First-principles data

DFT-r2SCAN predicts that HgF$_2$ (space group Pnma, #62) has a volume of 13.0 Å³/atom. In experiments on HgF2 (Fm-3m), the volume is 14.17 Å³/atom (diffraction).